Computed values

Calculations on rhombohedral Ba3W2O6N2 (#166) with DFT (r2SCAN) yield a crystallographic density Dx of 6.71 g/cm^3 and a cohesive energy per atom of 6.16 eV atom⁻¹. With r2SCAN+rVV10, we obtain for Rb2TeSe4 (C2/m) a heat of formation of -0.75 eV atom⁻¹. Calculations on trigonal Si2B11O10S7 (#147) with r2SCAN+rVV10 yield a crystallographic density Dx of 2.38 g/cm^3 and a cohesive energy per atom of 5.96 eV atom⁻¹. With DFT (r2SCAN), we obtain for trigonal MoPdP8 (#163) a K0 of 145 GPa. With hybrid DFT (HSE06), we obtain for Bi6O7Se2 (C2) a calculated min. direct gap of 2.19 eV. Calculations on chalcopyrite MgSiP2 (#122) with derived from the RPA on formation and cohesion (on PBEsol's orbitals) yield a RPA-calculated energy of formation per atom of phosphorus of -1.05 eV. With r2SCAN+U, we obtain for Fe3O4 (P21/m) a magnetization M of 0.00 Bohr magnetons per atom. As measured, Fe3O4 (Fd-3m) has a saturation moment per atom of 0.586 μB (approximate). Calculations on tetragonal CaMnBi2 (#129) with r2SCAN+rVV10 yield a volume of 27.6 A^3/atom. In experiments on CaMnBi2 (P4/nmm), the volume is 28.05 Å³/atom (diffraction). With hybrid DFT (HSE06), we obtain for monoclinic BeH(BH4) (#5) a calculated energy band gap of 6.89 eV. Calculations on tetragonal K4MnAsCl3 (#129) with DFT-PBE yield a heat of formation of -1.45 eV atom⁻¹. Calculations on trigonal TlSbO3 (#147) with r2SCAN+rVV10 yield a crystallographic density Dx of 6.62 g/cm^3, an energy relative to competing phases of 138 meV per atom and a cohesive energy per atom of 4.03 eV atom⁻¹. With r2SCAN+rVV10, we obtain for tetragonal Bi2O2Te (#139) a calculated min. direct gap of 1.46 eV. Calculations on KZnSb (P63/mmc) with hybrid DFT (HSE06) yield a volume of 31.7 A^3/atom. In the lab, it shows a volume of 31.24 Å³/atom (diffraction). With DFT (r2SCAN), we obtain for monoclinic CoZr2S4 (#8) a calculated min. direct gap of 0.37 eV. With r2SCAN+U, we obtain for monoclinic Rb2FeO3 (#15) a volume of 16.9 A^3/atom. With DFT-PBE, we obtain for SmPtIn (P-62m) a crystallographic density Dx of 11.13 g/cm^3 and a DOS at the Fermi level of 0.87 per eV per atom.